Calculated properties

We ran vdW-DF-cx on ordered Mg0.5Cd0.5Se (space group R-3m, no. 166) and found that its bulk modulus is 68 GPa.
When MoRu3 (space group P3m1, no. 156) (uniaxial strain ∥ [0001]: +1%) is calculated with DFT (PBE), the volume is 14.4 Å³ per atom.
We ran PET-OMat-S (machine-learned potential) on MgCoO2 (space group R-3m, no. 166) (remark: without LO-TO splitting) and found that its highest zone-center phonon is 542 cm⁻¹.
When eta2-AlCu (space group C2/m, no. 12) (uniaxial strain ∥ [100]: -0.8%) is calculated with EAM (force field), the volume is 13.4 Å³ per atom. As measured, unstrained AlCu (C2/m) has a volume of 14.03 Å³/atom (diffraction).
When ZrO2 (space group Pca21) is calculated with DFT (PBE), the static dielectric constant is 28.7. As measured, ZrO2 (phase not stated) has a static permittivity of 25.
When CdHg2Te3 (space group C2, no. 5) (uniaxial strain ∥ [100]: -0.75%) is calculated with DFT (PBEsol) (remark: doubtful), the electron effective mass is 0.27 electron masses.
When rock-salt ScN (space group Fm-3m) is calculated with optB86b-vdW, the density of states within about 0.2 eV of the Fermi level is 0.025 states/eV per atom.
We ran SevenNet-0 (machine-learned potential) on layered lithium nickelate (+2.4% (0001) biaxial strain) and found that its energy relative to the unstrained cell is 7.202 meV/atom and its mean in-plane stress, positive in tension is 5.521 GPa.
We ran MACE-MPA-0+D3(BJ) (machine-learned potential) on Sc2InGaO6 (space group R3, no. 146) and found that its shear modulus (Hill average) is 73.53 GPa, its Young's modulus (Hill average) is 192.7 GPa, its elastic constant C11 is 291.7 GPa, its elastic constant C12 is 139.0 GPa, its elastic constant C13 is 108.6 GPa and its elastic constant C33 is 240.2 GPa.
We ran r2SCAN meta-GGA on TaReSi (space group Ima2, no. 46) (+1.5% (100) biaxial strain) and found that its strain normal to the (100) plane is -1.868 %.
We ran GFN1-xTB (tight binding) on silicon carbide (space group R-3m, no. 166) and found that its bulk modulus is 197 GPa. In experiments on SiC (zinc blende (3C, beta), F-43m), the bulk modulus is 225 GPa (quoted earlier experiment).
We ran rev-vdW-DF2 on K2PdAgF6 (space group Fm-3m, no. 225) (remark: doubtful: it includes the strain energy of another functional's geometry) and found that its formation energy is -1.98 eV per atom.
When GaScO3 (space group I4/mcm, no. 140) is calculated with DFT (PBE), the density is 4.406 g/cm³, the mean distance to the nearest neighbour is 2.066 Å, the lattice constant a is 5.724 Å, the lattice constant c is 7.486 Å and the mean distance from the Ga site to its 4 nearest neighbours is 2.236 Å.
We ran PBE+D3(BJ) on silicon pyrophosphate (space group P63/m, no. 176) and found that its computed band gap is 6.10 eV.
When Ge2SbGaTe5 (space group P3m1, no. 156) (-1.5% (0001) biaxial strain) is calculated with rev-vdW-DF2, the volume is 27.9 Å³ per atom.
We ran r2SCAN meta-GGA on HgZnSTe (space group P3m1) (+1.5% biaxial strain in the (0001) plane) and found that its energy relative to the unstrained cell is 3.624 meV/atom and its mean in-plane stress, positive in tension is 1.447 GPa.
We ran DFT (PBE) on Al5PAs3Sb (space group Imm2) (+1.2% biaxial strain in the (001) plane) and found that its lattice constant a is 4.142 Å, its lattice constant b is 4.143 Å, its lattice constant c is 28.55 Å, its density is 3.474 g/cm³, its mean distance to the nearest neighbour is 2.497 Å and its shortest distance from P to its first shell of neighbours is 2.441 Å.
When sulphur (space group P3121, no. 152) is calculated with PBE+D4, the computed smallest direct gap is 1.931 eV.
We ran HSE06@PBE on Sr2OI2 (space group Cmmm, no. 65) and found that its computed band gap is 3.37 eV.
When PbGeO2 (space group P4/nmm, no. 129) is calculated with DFT-LDA, the electron effective mass is 0.31 electron masses.
When CrFeCo2N4 (space group Cm, no. 8) (-0.5% (001) biaxial strain) is calculated with DFT-LDA, the density of states within about 0.2 eV of the Fermi level is 0.719 states/eV per atom.
We ran HSE06@PBE on HfSnO4 (space group Cmmm, no. 65) (+0.8% (010) biaxial strain) and found that its computed band gap is 4.02 eV.
When Li6O2ClBr (space group P4/mmm) (+3.6% uniaxial strain along [001], other dimensions held) is calculated with PBEsol+D3(BJ), the computed band gap is 4.45 eV.
When LaYTa2O8 (space group C2, no. 5) is calculated with RPBE, the electron effective mass is 1.38 electron masses.